compound	space group	system	theory	result	observed
PtSrLi4	Pmma	-	r²SCAN	calculated band gap 0.00 eV	-
BaSe3	P-42_1m	-	Boltzmann equation in r2SCAN	share of the lattice thermal conductivity that is tunnelling between modes at 300 K by the Boltzmann equation in r2SCAN 9.10 %; ratio of the best direction's lattice thermal conductivity to the worst's at 300 K by the Boltzmann equation in r2SCAN 1.10; lattice thermal conductivity in its worst direction at 300 K by the Boltzmann equation in r2SCAN 0.96 W/(m K); mean width of the phonons, as a share of their frequency, at 300 K by the Boltzmann equation in r2SCAN 3.55 %; mean lattice thermal conductivity at 300 K by the Boltzmann equation in r2SCAN 1.02 W/(m K); mean lattice thermal conductivity in r2SCAN at 300 K in grains of 20 nm 0.593 W/(m K)	thermal conductivity = 1.07 W/(m K) (polycrystal, 295 K, total thermal conductivity of a semiconductor)
VO2(R)	-	spin-unpolarized	r²SCAN	density 4.78 g/cm³; cohesive energy 6.00 eV/atom; states at Fermi level 0.847 per eV per atom	VO2 (monoclinic, P21/c): cohesive energy = 5.9241 eV per atom (0 K); VO2 (C4 (rutile type), P42/mnm): density = 4.65 g/cm³
Ba2ZnGe2O7	P-421m	temperature: 300	Boltzmann equation in PET-MAD, on a structure that the potential relaxed and DFT didn't	mean lattice thermal conductivity at 300 K by the Boltzmann equation in a learned potential 2.23 W/(m K); lattice thermal conductivity in its best direction at 300 K by the Boltzmann equation in a learned potential 2.33 W/(m K); lattice thermal conductivity in its worst direction at 300 K by the Boltzmann equation in a learned potential 2.04 W/(m K); ratio of the best direction's lattice thermal conductivity to the worst's at 300 K by the Boltzmann equation in a learned potential 1.14; mean lattice thermal conductivity with one isotope of each element at 300 K by the Boltzmann equation in a learned potential 2.24 W/(m K); mean width of the phonons, as a share of their frequency, at 300 K by the Boltzmann equation in a learned potential 3.02 %	-
Hf2Y2O5S2	I4/mmm	-	r2SCAN with independent particles and HSE06's gap, at 589 nm	birefringence at 589 nm, if that lies below the direct gap 0.006; refractive index at 589 nm, if that lies below the direct gap 2.24	-
langasite-type TaGa3Sr3Si2O14	-	-	harmonic phonons in HSE06 (as a correction to r2SCAN's)	root-mean-square displacement of O along one axis at 298 K by HSE06 0.097 Å; mean frequency of O's phonons by HSE06 474 cm⁻¹	-
Fe3Ni5	Cmmm	-	r²SCAN	largest atomic moment 3.09 μB; magnetisation 1.64 T; size of the spin polarisation at Fermi level 51 %; lead of parallel spins over the best other order 82 meV per magnetic atom	-
Ti5ON4	Immm	-	PBEsol	phonon-limited resistivity at 300 K along the best direction 22.11 μΩ cm; ratio of the highest to the lowest resistivity by direction 1.17; phonon-limited resistivity at 77 K by Ziman's formula 2.32 μΩ cm; rise of the phonon-limited resistivity with temperature at 300 K 0.410 % per K; Drude lifetime of the electrons at 300 K 3.7 fs; plasma energy in PBEsol 7.37 eV	-